Cs2NaFeCl6 double perovskite (Fm-3m): theory against experiment

Lattice constant a: calculated: HSE 10.45 Å | expt.: 10.34 Å (300 K, diffraction); 10.278 Å (30 K, neutron powder diffraction); 10.333 Å (X-ray powder diffraction); 10.34 Å (295 K, powder X-ray diffraction)